| Compound | Space group | System | Functional | Remark | Result | measured |
|---|---|---|---|---|---|---|
| L21 TaNi2Al | - | - | PBEsol | - | N(E) within ~0.2 eV of EF 0.579 states/eV per atom; average electron speed at the Fermi level 3.509 10⁵ m/s; Hill shear modulus 60.92 GPa; VRH Young's modulus 166.6 GPa; second-order elastic constant C11 252.3 GPa; second-order elastic constant C12 188.5 GPa | - |
| Sn3Ge2Si | I-4m2 | - | HISS | - | theoretical band gap Eg 0.83 eV | - |
| CaP2 | P21/m, no. 11 | - | PBEsol | - | enthalpy of formation -0.80 eV/atom | - |
| NbS2 | R-3m, no. 166 | - | optB88-vdW | - | min. optical phonon freq. at Γ (imag. as negative) 201.0 cm⁻¹ | - |
| β-MoB | Cmcm | +1.6% biaxial strain in the (001) plane | r2SCAN | - | mean atomic volume 10.5 Å³/atom | unstrained MoB (I41/amd): volume 10.23 Å³/atom (diffraction) |
| HfZr2Ru3 | P4/mmm, no. 123 | -1.5% uniaxial strain along [001] | PBEsol | - | N(E) within ~0.2 eV of EF 0.294 states/eV per atom; energy difference ΔE with respect to the unstrained lattice 3.723 meV/atom; uniaxial normal stress (compression negative) -4.758 GPa | - |
| Rb4HClBr2 | P2/m | -3% uniaxial strain along [001] | DD-r2SCANH | - | theoretical direct gap Eg,dir 6.673 eV | - |
| TaNiSi | F-43m, no. 216 | at 15 GPa | AM05 | - | mean atomic volume 13.8 Å³/atom | - |
| Ti4SeS | P-6m2, no. 187 | - | PET-MAD-S 1.6 (machine-learned potential) | - | enthalpy of formation -1.01 eV/atom | - |
| TiCo5 | P-62m, no. 189 | - | EAM (force field) | - | Hill shear modulus 55.06 GPa; VRH Young's modulus 148.8 GPa; second-order elastic constant C11 232.8 GPa; second-order elastic constant C12 145.6 GPa; second-order elastic constant C13 113.6 GPa; second-order elastic constant C33 294.8 GPa | - |
| Mg2NbO3 | C2/m, no. 12 | on the lattice of Mg2VO3 | PBEsol | - | mean NN distance 2.051 Å; average Nb-site bond length (6 nearest neighbors) 2.245 Å | - |
| Na3AuSe2 | R-3c, no. 167 | - | PET-OMat-S (machine-learned potential) | - | min. optical phonon freq. at Γ (imag. as negative) 49.81 cm⁻¹ | - |
| TiAl2 | Cmmm | -3% biaxial strain in the (100) plane | r2SCAN | - | lattice constant a 3.988 Å; b lattice parameter 11.71 Å; c-axis length 3.871 Å; ρ_calc 3.741 g/cm^3; mean NN distance 2.684 Å; min. Al–1NN distance 2.665 Å | TiAl2 (Cmmm): a = 3.959, b = 12.094 Å (diffraction, on the paper's own axes); unstrained TiAl2 (I41/amd): density 3.512 g/cm³ (X-ray density) |
| Au3TlTiS4 | P-43m, no. 215 | - | r2SCAN | - | ρ_calc 7.201 g/cm^3; mean NN distance 2.452 Å; lattice constant a 6.073 Å; average distance between Au and its 4 nearest neighbours 2.538 Å | - |
| Ca2PI | R-3m, no. 166 | - | LDA | - | second-order elastic constant C33 62.79 GPa; second-order elastic constant C44 25.13 GPa; Poisson's ratio νH in the Hill approximation 0.240; polycrystalline longitudinal sound velocity 4.572 km/s; vt (polycrystal) 2.674 km/s; Debye temperature from elastic constants 293.2 K | - |
| SiGe | Pmma, no. 51 | at 3 GPa | r2SCAN | - | mean atomic volume 20.6 Å³/atom | - |
| SrMg4Sc | F-43m, no. 216 | +2.4% uniaxial strain along [110] | HSE06 | - | theoretical band gap Eg 0.00 eV | - |
| LaYNi2 | Pm, no. 6 | - | HSE06 | - | theoretical band gap Eg 0.00 eV | - |
| SrBi5 | C2/m | - | HSE06 | - | theoretical band gap Eg 0.00 eV | - |
| SnB2TiS6 | R-3, no. 148 | - | LDA | - | mean atomic volume 18.8 Å³/atom | - |
| CsNaPH | P3m1 | at 3 GPa | r2SCAN | - | static k value 8.2 | - |
| TiN | - | +1.2% biaxial strain in the (111) plane | r2SCAN | - | basal-plane resistivity scaling figure of merit (ρ0λ) 6.191 10⁻¹⁶ Ω m²; ρλ product along [001] 5.957 10⁻¹⁶ Ω m²; energy difference ΔE with respect to the unstrained lattice 4.951 meV/atom; mean in-plane stress (negative in compression) 6.930 GPa | - |
| NaPtO6I | P312, no. 149 | - | WC | - | mean atomic volume 13.5 Å³/atom | - |
| CsRb3Na2P2 | P3m1, no. 156 | - | r2SCAN | doubtful | directionally averaged hole effective mass (harmonic mean) 1.232 m₀ | - |